formula & symmetry & method & result & experiment \\
\hline
Bi$_2$Te$_2$Se & R$\bar{3}$m & HSE06+D3 & calculated smallest direct band-gap energy E$_g$,dir 0.39 eV; calculated band gap including spin-orbit coupling 0.35 eV; mass density 8.18 g/cm^3; decomposition energy ΔE$_d$ (compound minus competing phases) -12 meV per atom & band gap 0.3 eV (kawazulite, rhombohedral tetradymite-type, single crystal, 295 K, infrared reflectance with Kramers-Kronig analysis), band gap 0.29 eV (maximum of Bi2Te3-Bi2Se3 alloy series, near this composition), density 8.08 g/cm³ (kawazulite, calculated from X-ray cell) \\
TaCu$_3$Te$_2$Se$_2$ & Cmm2 & HSE06+D3 & calculated smallest direct band-gap energy E$_g$,dir 2.32 eV; calculated band gap including spin-orbit coupling 1.69 eV; mass density 7.06 g/cm^3; decomposition energy ΔE$_d$ (compound minus competing phases) 36 meV per atom & - \\
Tl2Te3 & C2/c & HSE06 & calculated smallest direct band-gap energy E$_g$,dir 1.10 eV; calculated band gap including spin-orbit coupling 0.67 eV & band gap 0.68 eV \\
In$_2$Na$_2$GeSe$_6$ & Cc & HSE06 & calculated smallest direct band-gap energy E$_g$,dir 2.44 eV; calculated band gap including spin-orbit coupling 2.34 eV & band gap 2.47 eV (powder, UV-vis-NIR diffuse reflectance) \\
delafossite AlCuO$_2$ & R$\bar{3}$m & HSE06 & calculated smallest direct band-gap energy E$_g$,dir 3.97 eV & - \\
AlZn$_2$AgO$_4$ & I$\bar{4}$2m & HSE06 & calculated smallest direct band-gap energy E$_g$,dir 2.43 eV; calculated band gap including spin-orbit coupling 1.88 eV & - \\
ordered Bi$_2$Se$_{1.5}$S$_{1.5}$ & Pmc2$_1$ & HSE06 & calculated smallest direct band-gap energy E$_g$,dir 1.68 eV; calculated band gap including spin-orbit coupling 1.11 eV & - \\
BiCo$_8$O$_{16}$P$_3$F$_4$ & P1 & r2SCAN+U & calculated smallest direct band-gap energy E$_g$,dir 1.60 eV; calculated band gap including spin-orbit coupling 1.53 eV & - \\
Na$_3$POS$_3$ & Cmc2$_1$ & HSE06 & calculated smallest direct band-gap energy E$_g$,dir 4.08 eV & - \\
Cs2TiO3 & Cmcm & HSE06 & calculated smallest direct band-gap energy E$_g$,dir 5.12 eV; calculated band gap including spin-orbit coupling 5.01 eV; mass density 5.03 g/cm^3; decomposition energy ΔE$_d$ (compound minus competing phases) 40 meV per atom & - \\
InBi$_3$S$_6$ & P2$_1$/m & HSE06 & calculated smallest direct band-gap energy E$_g$,dir 2.06 eV; calculated band gap including spin-orbit coupling 1.43 eV & - \\
Bi$_2$O$_2$Se & I4/mmm & HSE06 & calculated smallest direct band-gap energy E$_g$,dir 2.12 eV; calculated band gap including spin-orbit coupling 0.82 eV & - \\